Within r2SCAN meta-GGA, RaBaCu4O4 (#119) is found to have a V/N of 17.0 Å³/atom. Within r2SCAN+rVV10, Li4PbS4 (#121) is found to have a V/N of 21.7 Å³/atom. AcH3 (#225) was studied in r2SCAN+rVV10, where its V/N equals 12.2 Å³/atom. Within DFT (PBE), BaIr (#221) is found to have a V/N of 26.8 Å³/atom. Within r2SCAN meta-GGA, B2 RuGa is found to have a V/N of 13.5 Å³/atom. In the lab, it shows a volume of 13.64 Å³/atom (diffraction). Rh3Te (I4/mmm) (no spin) was studied in r2SCAN meta-GGA, where its V/N equals 19.2 Å³/atom. PtGeAs (#61) was studied in r2SCAN+rVV10, where its V/N equals 17.8 Å³/atom. Within DFT (PBE), Pt2GaB (Amm2) is found to have a V/N of 13.4 Å³/atom.